With optB88-vdW, we obtain for TiO2 (anatase) a mean atomic volume of 11.6 Å³ per atom. Experiment gives it a volume of 11.37 Å³/atom (298 K, diffraction). With PBE, we obtain for an orthorhombic NiSi(1 0 0) slab (Pnma, #62) (5.1 Å thick film) a DOS within ~0.2 eV of EF of 0.739 states/eV per atom. Calculations on Au3AgCs4O4 (Fmm2, #42) with PBE+D3(BJ) (remark: doubtful) yield a hole effective mass mh* harmonically averaged over directions of 3.836 m_e. With r2SCAN, we obtain for ZnMg3O4 (Pm-3m, #221) a mean atomic volume of 9.4 Å³ per atom. Calculations on the (001) surface of TiAu4 (I4/m) (7.9 Å film) with PET-OMat-S (machine-learned potential) yield a surface energy per unit area of 1.35 J m⁻². With SevenNet-l3i5 (machine-learned potential), we obtain for a neutral Sn-on-Pb antisite in PbSnSe2 (P4/nmm) (32-atom cell, from the pure elements) a defect formation energy of 0.27 eV. With r2SCAN0+D4, we obtain for alpha-CaF2 a theoretical largest spacing between adjacent energy levels near the Fermi level of 10.67 eV and a theoretical HOMO-LUMO gap of 10.67 eV. Experimentally, it has a band gap of 12.1 eV. Calculations on neutral Al on the Mo site in Al10MoNb (R-3, #148) (relative to the pure elements, supercell of 48 atoms) with MACE-MPA-0 (machine-learned potential) yield a defect formation energy of 2.27 eV.